Simulation summary

r2SCAN+D3(BJ) gives HfSnS4 (P3m1) (+1.5% shear strain between [1-100] and [11-20]) a strain energy per atom of 0.921 meV/atom and a shear stress of 0.844 GPa.

r2SCAN meta-GGA gives Ti2CaSrO6 (P4/mmm) (on the lattice of SrCaHf2O6) (remark: doubtful) an effective mass of electrons of 0.70 m0.

DFT (PBE) predicts that Pt2GeSi (P21/m) (+0.5% biaxial strain in the (010) plane) has a DOS near EF (about ±0.2 eV) of 0.272 states/eV per atom, a strain energy per atom of 0.449 meV/atom and a direction-averaged in-plane stress σip (positive for tension) of 0.996 GPa.

HSE06@PBE predicts that RbLiTa2O6 (Pmm2) (on the lattice of KLiTa2O6) has a theoretical min. direct gap of 4.181 eV.

PBE+D3(BJ) predicts that SnO (Cmce) (started as Cmce (form 1)) has a cell volume per atom of 17 Å³ per atom. In the lab, SnO (P4/nmm) shows a volume of 18.13 Å³/atom (296 K, diffraction).

PBE+D3 gives CdCl2 (R-3m) (+3% biaxial strain in the (0001) plane) a strain energy per atom of 8.405 meV/atom and a direction-averaged in-plane stress σip (positive for tension) of 1.876 GPa.

DFT (PBE) gives NiDy3Si2 (Pnma) a cell volume per atom of 22 Å³ per atom.

DFT (PBEsol) predicts that Zn5S3Se2 (R3m) (at 2 GPa) has a theoretical min. direct gap of 1.569 eV.

PW91 predicts that WAsF (P-6m2) (remark: doubtful: it includes the strain energy of another functional's geometry) has a ΔHf of -0.4 eV per atom.

DFT-LDA gives GaInScN3 (C2/m) a direction-averaged hole mass mh (harmonic mean) of 0.454 m0.

PBE+D3(BJ) predicts that MoWSSe3 (Pmn21) (-1% biaxial strain in the (010) plane) has a cell volume per atom of 19 Å³ per atom.

DFT-LDA predicts that AlNi2Sb (P4mm) has a theoretical electronic band gap of 0.0 eV.

PET-MAD-S 1.6 (machine-learned potential) predicts that ZnCu3PdV3 (P4mm) has a ΔHf of 0.0 eV per atom.

PBE+D3(BJ) gives MoW2TaSe8 (Pmm2) (-1% biaxial strain in the (010) plane) a DOS near EF (about ±0.4 eV) of 0.266 states/eV per atom, a strain energy per atom of 3.007 meV/atom and a direction-averaged in-plane stress σip (positive for tension) of -2.335 GPa.

PBE+U predicts that Pb2Ni4Gd (I4/mcm) has a ΔHf of -0.1 eV per atom.

r2SCAN meta-GGA predicts that NbVSiN (R3m) has a DOS near EF (about ±0.2 eV) of 0.898 states/eV per atom and a Fermi velocity averaged over the Fermi surface of 3.072 10⁵ m/s.